First-principles data

Experimentally, BiOCl (P4/nmm) at ambient pressure has a volume of 18.49 Å³/atom (293 K, diffraction).
Task: estimate the DFT-LDA result for matlockite-type BiOCl (pressurized to 2 GPa).
Answer: average volume per atom 17.2 A^3/atom

Q: What does SevenNet-0 (machine-learned potential) give for Co3ZnC (space group Pm-3m)?
A: The average volume per atom is 10.5 A^3/atom.

Task: estimate the WC result for NiCu (space group Cmmm) (pressurized to 6 GPa) (remark: doubtful).
Answer: density of states N(E) averaged over approximately E$_{F}$ ± 0.2 eV 0.850 states/eV per atom

Q: What does SevenNet-0 (machine-learned potential) give for Ba2HfPbO6 (space group P4/mmm)?
A: The elastic stiffness c44 is 68.70 GPa.

Task: estimate the DFT (PBE) result for LiLaPbP$_{2}$ (space group Pmmm).
Answer: lattice parameter along the a axis 4.085 Å, length of lattice vector b 4.176 Å, c 6.509 Å, mass density 6.206 g/cm³, ⟨d$_{NN}$⟩ 2.709 Å and shortest center-to-vertex distance in the Pb coordination polyhedron 2.921 Å

Task: estimate the optB88-vdW result for W$_{2}$V$_{2}$SeTe$_{7}$ (space group Pm).
Answer: average volume per atom 25.5 A^3/atom

Q: What does r2SCAN meta-GGA give for Al$_{2}$GeSiO$_{7}$ (space group Cm) (remark: doubtful)?
A: The directional harmonic mean hole mass ⟨1/m$_{h}$*⟩⁻¹ is 1.919 m_0.

Task: estimate the DFT-LDA result for Mg$_{4}$CuO$_{5}$ (space group R-3m).
Answer: density of states N(E) averaged over approximately E$_{F}$ ± 0.2 eV 0.394 states/eV per atom, spin polarization ratio near the Fermi energy -100 % and maximum atom-resolved spin moment 0.582 μB

Measurements on WS2 (R3m) find an optical gap of 2.07 eV (3R).
Task: estimate the DFT-LDA result for rhombohedral WS$_{2}$.
Answer: calculated band gap E$_{g}$ 0.83 eV

Task: estimate the PET-OMat-S (machine-learned potential) result for HgCd2STe2 (space group P3m1).
Answer: formation energy from the elements -0.38 eV atom⁻¹

Experimentally, Ni3Pb2S2 (R-3m) has a volume of 17.51 Å³/atom (diffraction).
Task: estimate the DFT (PBEsol) result for shandite (Ni$_{3}$Pb$_{2}$S$_{2}$).
Answer: average volume per atom 17.2 A^3/atom

Task: estimate the DFT (PBE) result for 8H-SiC (space group P6$_{3}$mc) (under biaxial strain of +1.5% in the (0001) plane, other dimensions fixed).
Answer: strain energy per atom 7.551 meV atom⁻¹ and mean in-plane normal stress in the tension-positive convention 8.240 GPa

Task: estimate the rSCAN result for Ti$_{2}$VSe$_{3}$Te$_{3}$ (space group P3m1).
Answer: net magnetic moment μ 0.13 μB per atom

Task: estimate the DFT (PBEsol) result for ZrTaV$_{2}$N$_{4}$ (space group R-3m).
Answer: density of states N(E) averaged over approximately E$_{F}$ ± 0.2 eV 0.572 states/eV per atom

Q: What does DFT (PBEsol) give for WPO$_{5}$ (space group Pnma)?
A: The formation energy from the elements is -2.22 eV atom⁻¹.

Measurements on Cu2O (Pn-3m) find a band gap of 2.0 eV (0 K).
Q: What does DFT-LDA give for cuprite (Cu$_{2}$O)?
A: The calculated lowest direct bandgap is 0.650 eV.

Task: estimate the DFT (PBE) result for K$_{2}$AuAs (space group Cmcm) (-2% equibiaxial strain in (001)).
Answer: calculated lowest direct bandgap 0.954 eV

Task: estimate the DFT-LDA result for Cu$_{2}$ScGaO$_{4}$ (space group Imm2).
Answer: electron effective mass 0.61 m_0

Q: What does PET-OMat-S (machine-learned potential) give for A15 Mo$_{3}$Os?
A: The wavenumber of the lowest-lying optical phonon at the Brillouin zone centre (negative if imaginary) is 108.3 1/cm.

Experimentally, AgCl (Fm-3m) has a band gap of 3.2 eV (rock-salt, 300 K, indirect).
Task: estimate the revPBE result for rock-salt AgCl (space group Fm-3m).
Answer: calculated band gap E$_{g}$ 1.09 eV

Task: estimate the DFT (PBE) result for AgInPCl (space group P3m1).
Answer: average volume per atom 27.2 A^3/atom

Task: estimate the rev-vdW-DF2 result for ordered In$_{0.5}$Ga$_{0.5}$Se (space group P3m1).
Answer: average volume per atom 27.3 A^3/atom

Task: estimate the r2SCAN meta-GGA result for GaAl4P5 (space group Imm2) (-0.5% uniaxial strain along [010]).
Answer: directional harmonic mean hole mass ⟨1/m$_{h}$*⟩⁻¹ 0.337 m_0

Task: estimate the r2SCAN meta-GGA result for YAlO3 (space group R-3c).
Answer: relative total energy (Pm-3m phase taken as zero) -94.19 meV atom⁻¹